Simulation summary

1. CdMoF6 (space group R-3), -1.6% biaxial strain in the (0001) plane: HSE06 hybrid DFT (remark: doubtful: it relaxed to a cell whose proportions differ from the given one's by over 8%) calculated energy band gap 2.3 eV
2. Ti6NiAl (space group Pm-3), -1% biaxial strain in the (001) plane: GGA-PBEsol calculated energy band gap 0.0 eV
3. tetragonal ordered Hg2PBr0.5Cl0.5 (space group I-4, No. 82): HSE06 hybrid DFT calculated energy band gap 1.6 eV
4. InRu2P (space group Cmcm): r2SCAN meta-GGA calculated energy band gap 0.0 eV
5. orthorhombic Fe13Ni (space group Amm2, No. 38), -0.75% (100) biaxial strain: r2SCAN meta-GGA (remark: doubtful: it relaxed to a cell whose proportions differ from the given one's by over 8%) calculated energy band gap 0.0 eV
6. hexagonal Zr6CuBi2 (space group P-62m, No. 189): HSE06 hybrid DFT calculated energy band gap 0.0 eV
7. rhombohedral CdCN2 (cadmium cyanamide) (space group R-3m, No. 166), -1.6% (0001) biaxial strain: r2SCAN meta-GGA calculated energy band gap 2.8 eV
8. NbRu4Al3 (space group Cmmm), +1.6% biaxial strain in the (100) plane: HISS calculated energy band gap 0.0 eV
9. monoclinic ordered Ba0.5Sr0.5PbSe2 (space group P2/m, No. 10): RS-DDH calculated energy band gap 2.1 eV
10. Ni3CoSn3 (space group Cm): HSE06 hybrid DFT calculated energy band gap 0.0 eV
11. Ba4Sn3O10 (space group I4/mmm): GGA-PBEsol calculated energy band gap 1.5 eV
12. trigonal Ag3HfRh8 (space group P3m1, No. 156): GGA-PBEsol calculated energy band gap 0.0 eV
13. rhombohedral In4AlN4As (space group R3m, No. 160): HSE06 hybrid DFT calculated energy band gap 0.0 eV
14. cubic Ba3SnO5 (space group P-43m, No. 215): evGW0@r2SCAN calculated energy band gap 2.9 eV
15. orthorhombic ordered Sc4As0.5P0.5Bi3 (space group Immm, No. 71): BEEF-vdW calculated energy band gap 0.0 eV
16. monoclinic MoSe2 (molybdenum diselenide) (space group P21/m, No. 11), -1.2% (001) biaxial strain: r2SCAN+D3(BJ) calculated energy band gap 0.0 eV; vs experiment: unstrained MoSe2 (2H, P63/mmc): band gap = 1.08 eV (300 K, photocurrent spectroscopy)
17. hexagonal YPt2Sn (space group P63/mmc, No. 194): LAK calculated energy band gap 0.0 eV
18. monoclinic Sc2GeO5 (space group C2/c, No. 15), ε_[010] = -2%, uniaxial: GGA-PBEsol calculated energy band gap 4.3 eV
19. cubic SiC2N4 (space group Pn-3m, No. 224), +3% biaxial strain in (001), no Poisson relaxation: WC calculated energy band gap 3.9 eV
20. orthorhombic Cs2Li2RhO4 (space group Immm, No. 71), +3% biaxial strain in (001), no Poisson relaxation: HSE06 hybrid DFT (remark: doubtful: the k-points may have missed a band edge, or a crossing of bands) calculated energy band gap 1.9 eV
21. Tl2Ni3Se4 (space group Fmmm), +2.4% shear strain between [010] and [100]: GGA-PBEsol (remark: doubtful: it relaxed to a cell whose proportions differ from the given one's by over 8%) calculated energy band gap 0.0 eV
22. cubic AgBC4N4 (silver tetracyanoborate) (space group P-43m, No. 215), at 3 gigapascals: HSE06 hybrid DFT calculated energy band gap 5.9 eV
23. tetragonal ScMnPb (space group P4/nmm, No. 129): MS-PBEl calculated energy band gap 0.0 eV
24. Pb4GaTaO8 (space group Cmmm), at 6 GPa: HSE06 hybrid DFT calculated energy band gap 2.6 eV